Simulation summary

Sr$_2$PH [P4/mmm], at the lattice parameters of Sr$_2$AsH; DFT (PBE) (remark: doubtful: differences from other cells or methods may come from unequal k-meshes, smearings or other settings); VRH shear modulus G 21.84 GPa; Hill-averaged Young's modulus 52.87 GPa; stiffness matrix element C11 71.52 GPa; stiffness matrix element C12 27.09 GPa; stiffness matrix element C13 0.03 GPa; stiffness matrix element C33 78.17 GPa
AlAsO$_4$ [I$\bar{4}$]; vdW-DF-C09; VRH shear modulus G 12.79 GPa; Hill-averaged Young's modulus 32.82 GPa; stiffness matrix element C11 47.42 GPa; stiffness matrix element C12 -0.17 GPa; stiffness matrix element C13 26.42 GPa
cubic GaAs; GFN1-xTB (tight binding); VRH shear modulus G 29.40 GPa; Hill-averaged Young's modulus 75.06 GPa; stiffness matrix element C11 83.68 GPa; stiffness matrix element C12 42.18 GPa; stiffness matrix element C44 37.13 GPa; Poisson's ratio (Hill) 0.277; vs lab value: shear modulus 48.8 GPa (zincblende, isotropic polycrystal average), Young's modulus 116 GPa, C11 122.1 GPa (zincblende), C12 53.5 GPa (zincblende), C44 60 GPa, Poisson's ratio 0.24
zinc-blende CdSe [F$\bar{4}$3m]; PET-MAD-S 1.6 (machine-learned potential); VRH shear modulus G 15.17 GPa; Hill-averaged Young's modulus 41.17 GPa; stiffness matrix element C11 59.84 GPa; stiffness matrix element C12 42.15 GPa; stiffness matrix element C44 21.76 GPa; vs lab value: CdSe (F-43m): Young's modulus 53 GPa (film, on GaSb (211)B substrate, nanoindentation); CdSe (P63mc): shear modulus 15 GPa (polycrystal, 298 K)
MoVN$_2$ [R$\bar{3}$m]; PET-OMat-S (machine-learned potential); VRH shear modulus G 88.72 GPa; Hill-averaged Young's modulus 241.9 GPa; stiffness matrix element C11 415.0 GPa; stiffness matrix element C12 193.1 GPa; stiffness matrix element C13 271.1 GPa; stiffness matrix element C33 352.4 GPa
AgCo [P$\bar{6}$m2]; MACE-MPA-0 (machine-learned potential); VRH shear modulus G 47.20 GPa; Hill-averaged Young's modulus 126.8 GPa; stiffness matrix element C11 240.3 GPa; stiffness matrix element C12 145.4 GPa; stiffness matrix element C13 67.62 GPa; stiffness matrix element C33 197.4 GPa
Fe5Co2PtNi2 [P4/mmm]; EAM (force field) (remark: doubtful: it relaxed to a cell whose proportions differ from the given one's by over 8%); VRH shear modulus G 62.88 GPa; Hill-averaged Young's modulus 168.3 GPa; stiffness matrix element C11 212.6 GPa; stiffness matrix element C12 166.3 GPa; stiffness matrix element C13 154.9 GPa; stiffness matrix element C33 191.7 GPa
Ni$_6$Pt$_2$GeSi$_3$ [Pm]; SevenNet-l3i5 (machine-learned potential) (remark: doubtful: it relaxed to a cell whose proportions differ from the given one's by over 8%); VRH shear modulus G 34.47 GPa; Hill-averaged Young's modulus 97.00 GPa; Poisson's ratio (Hill) 0.407; polycrystalline longitudinal sound velocity 4.690 km/s; speed of sound (shear waves, polycrystal) 1.857 km/s; Debye temperature Θ$_D$ from the average sound velocity 270.3 K
HfSi$_3$C$_2$Ge$_2$ [P3m1]; PET-OMat-S (machine-learned potential); VRH shear modulus G 45.85 GPa; Hill-averaged Young's modulus 119.7 GPa; stiffness matrix element C11 156.1 GPa; stiffness matrix element C12 72.39 GPa; stiffness matrix element C13 68.35 GPa; stiffness matrix element C33 197.2 GPa
GaY$_2$Sc$_3$N$_6$ [R3]; PET-OMAD-S (machine-learned potential); VRH shear modulus G 58.83 GPa; Hill-averaged Young's modulus 155.7 GPa; stiffness matrix element C11 219.8 GPa; stiffness matrix element C12 159.5 GPa; stiffness matrix element C13 87.40 GPa; stiffness matrix element C33 224.4 GPa
B3 ZnO; MACE-MPA-0 (machine-learned potential); VRH shear modulus G 41.40 GPa; Hill-averaged Young's modulus 112.2 GPa; stiffness matrix element C11 157.7 GPa; stiffness matrix element C12 115.2 GPa; stiffness matrix element C44 64.56 GPa; vs lab value: ZnO (P63mc): shear modulus 45.6 GPa (polycrystal, 298 K), Young's modulus 123 GPa
hexagonal-diamond Ge [P63/mmc]; PET-MAD-S 1.6 (machine-learned potential); VRH shear modulus G 38.29 GPa; Hill-averaged Young's modulus 94.60 GPa; stiffness matrix element C11 115.0 GPa; stiffness matrix element C12 37.84 GPa; stiffness matrix element C13 22.76 GPa; stiffness matrix element C33 139.6 GPa; vs lab value: Ge (Fd-3m): shear modulus 54.5 GPa (isotropic aggregate from single-crystal data), Young's modulus 129 GPa
GaAl2N3 [I-4m2]; PET-MAD-S 1.6 (machine-learned potential); VRH shear modulus G 124.8 GPa; Hill-averaged Young's modulus 309.0 GPa; stiffness matrix element C11 402.2 GPa; stiffness matrix element C12 38.33 GPa; stiffness matrix element C13 148.8 GPa; stiffness matrix element C33 290.0 GPa
Au2In3Sn [R-3m], R-3m order with 50% unlike pairs; PET-OMAD-S (machine-learned potential); VRH shear modulus G 12.40 GPa; Hill-averaged Young's modulus 35.06 GPa; Γ-point frequency of the computational cell's topmost phonon branch 133.8 1/cm; total energy with respect to the R3m-ordered phase -0.877 meV per atom; Poisson's ratio (Hill) 0.413; polycrystalline longitudinal sound velocity 2.893 km/s
NbTaP$_2$ [Pmma]; SevenNet-l3i5 (machine-learned potential); VRH shear modulus G 39.80 GPa; Hill-averaged Young's modulus 110.3 GPa; Poisson's ratio (Hill) 0.385; polycrystalline longitudinal sound velocity 4.965 km/s; speed of sound (shear waves, polycrystal) 2.144 km/s; Debye temperature Θ$_D$ from the average sound velocity 285.6 K
K3As [P63/mmc], on the lattice of K3P; PET-OMAD-S+D3(BJ) (machine-learned potential); VRH shear modulus G 10.24 GPa; Hill-averaged Young's modulus 26.28 GPa; stiffness matrix element C11 38.82 GPa; stiffness matrix element C12 16.94 GPa; stiffness matrix element C13 6.37 GPa; stiffness matrix element C33 45.17 GPa